## GaAl2N3 (space group P3m1)
r2SCANh results
theoretical band gap: 4.26 eV
measured: GaAl2N3 (alloy, P63mc): band gap 4.87 eV (film, optical transmittance and reflectance)